DFT results

Task: estimate the DFT-PBE result for a neutral carbon antisite on the germanium site in Si2CGe (R3m, no. 160) (28-atom cell, μi = μi(pure element)).
Answer: formation energy E_f -0.8 eV

Measurements on Al2O3 (phase not stated) find an electron affinity of 1.92 eV.
Q: What does AM05 give for the (11-20) surface of Al2O3 (R3m) (9.0 Å film)?
A: The EA is 3.4 eV.

Task: estimate the DFT-r2SCAN result for the (100) face of Ni4Pt3 (C2/m, no. 12) (thickness t = 16.0 Å) (remark: doubtful: it includes the strain energy of another functional's geometry).
Answer: surface energy 2.1 J/m2

Task: estimate the rev-vdW-DF2 result for a sheet of Bi2MnTe4 (R-3m, no. 166) (1L).
Answer: net magnetic moment μ 0.7 Bohr magnetons per atom

Task: estimate the DFT-PBE result for a neutral native zinc interstitial in Zn3Cd2MgO6 (P3m1, no. 156) (periodic cell with 36 atoms).
Answer: largest displacement of a host atom 0.322 Å

Q: What does rev-vdW-DF2 give for a neutral gallium antisite on the lithium site in GaLi (Fd-3m, no. 227) (periodic cell with 32 atoms)?
A: The DOS within ~0.4 eV of EF is 0.196 states/eV per atom.

Task: estimate the DFT-PBEsol result for aluminum-site zinc (site 2 of 2) in D022 niobium trialuminide (site fraction 1/27).
Answer: substitution energy E_sub 0.4 eV

Task: estimate the DFT-PBE result for B2Si13Sn15 (P1, no. 1) (long dopant–dopant distance) (remark: doubtful).
Answer: defect pairing energy (negative when pairing is favourable) -0.008 eV

Task: estimate the DFT-PBE result for the (010) surface of Co3NiCu (Imm2) (3.5 Å film).
Answer: net magnetic moment μ 1.2 Bohr magnetons per atom

Task: estimate the DFT-PBEsol result for the (001) face of scheelite-type zirconium orthogermanate (thickness t = 7.9 Å).
Answer: average nearest-neighbor distance 1.833 Å, slab thickness between the outermost nuclei 7.039 Å and shortest interatomic contact 1.780 Å

Task: estimate the DFT (LDA) result for a sheet of Hf2Te3S3 (Pm, no. 6) (1L) (remark: doubtful: it includes the strain energy of another functional's geometry).
Answer: ΔEf -0.9 eV per atom

In the lab, CdTe (F-43m) shows a shear modulus of 14 GPa (polycrystal, 298 K), a Young's modulus of 37 GPa (zincblende), a C11 of 53.3 GPa (single crystal, 293 K, ultrasonic), a C12 of 36.8 GPa (298 K), a C44 of 20.44 GPa (single crystal, 293 K, ultrasonic) and a Poisson's ratio of 0.41 (zincblende).
Task: estimate the DFT (LDA) result for zinc-blende CdTe (F-43m).
Answer: Hill shear modulus 15.34 GPa, VRH Young's modulus 41.43 GPa, elastic constant C11 58.57 GPa, elastic constant C12 40.08 GPa, elastic constant C44 21.53 GPa and Poisson's ratio (Voigt–Reuss–Hill average) 0.351

Task: estimate the PBE+D3(BJ) result for selenium-site phosphorus in PtSeTe (P3m1, no. 156) (doped with 25% phosphorus).
Answer: DOS within ~0.4 eV of EF 0.293 states/eV per atom

Q: What does DFT-PBE give for the (100) surface of Ni2InSb (Pmn21) (5.7 Å film)?
A: The DOS within ~0.2 eV of EF is 0.680 states/eV per atom.

Q: What does DFT-r2SCAN give for the (001) face of rock salt calcium monosulfide (Fm-3m, no. 225) (thickness t = 8.5 Å)?
A: The valence band maximum below the vacuum level is 5.0 eV.

Q: What does DFT-PBEsol give for the (10-10) face of Mn2Ta Laves phase (thickness t = 4.1 Å) (remark: doubtful)?
A: The theoretical band gap is 0.0 eV.

Q: What does DFT-PBEsol give for a sheet of GaTe (gallium monotelluride)?
A: The valence band maximum below the vacuum level is 5.0 eV.

Q: What does rev-vdW-DF2 give for a neutral W-on-Se antisite in 2H-WSe2 (P63/mmc) (under +0.5% of biaxial strain in the (0001) plane, 24-atom cell) (remark: doubtful: the run may have ended in a false, metastable or unconverged electronic or spin state)?
A: The total spin moment per cell is 0.100 μB and the largest atomic spin magnetic moment is 0.069 μB.

Measurements on the (110) surface of Ta (Im-3m) find a work function of 4.8 eV (bcc, (110) face).
Task: estimate the DFT-PBE result for the (110) surface of Ta (Im-3m) (21.1 Å film).
Answer: vacuum work function 4.7 eV

Task: estimate the DFT-PBEsol result for the neutral silicon vacancy in Ge3Si3N8 (P31c, no. 159) (28-atom cell, μi = μi(pure element)).
Answer: formation energy E_f 11.9 eV

Task: estimate the BLYP result for the (10-10) face of LuS (lutetium monosulfide) (P63/mmc, no. 194) (thickness t = 18.8 Å).
Answer: theoretical band gap 0.0 eV

Task: estimate the MACE-MPA-0 (machine-learned potential) result for In4SbAs3 (P-43m, no. 215).
Answer: ΔEf -0.2 eV per atom

Q: What does DFT-r2SCAN give for zirconium-site hafnium in zirconium sulfocarbide MAX phase (doped with 6.25% hafnium)?
A: The cell length a is 3.425 Å, the cell parameter along the c axis is 12.18 Å, the average bond length at the dopant site (3 nearest neighbors) is 2.288 Å and the volumetric strain based on volume per atom is -0.256 %.

When SnSe2 (P-3m1) is measured, the electron affinity is 5.18 eV (n-type).
Q: What does PBE+D3(BJ) give for a sheet of 1T-SnSe2 (P-3m1) (2 layers)?
A: The EA is 5.3 eV.